Volume: calculated and measured

Ca6Cu2Sn7 (C2/m). Calculations give 27.16 Å³/atom with DFT (PBE) and 26.64 Å³/atom with r2SCAN meta-GGA. In the lab it is 26.78 Å³/atom (293 K, diffraction).

C22H32S4 (P-1). Calculations give 8.913 Å³/atom with r²SCAN+D3(BJ)-ATM, 8.794 Å³/atom with r²SCAN+D3(BJ), 8.73 Å³/atom with r²SCAN+rVV10 and 8.763 Å³/atom with rVV10. Experiment gives 9.39 Å³/atom (293 K, diffraction).

Fe2As2O7·2H2O (P21/c). Calculations give 10.71 Å³/atom with r²SCAN+U. In the lab it is 10.61 Å³/atom (120 K, diffraction).

C6H4KN3O3S (P212121). Calculations give 11.17 Å³/atom with r²SCAN+rVV10. Experiment gives 11.60 Å³/atom (193 K, diffraction).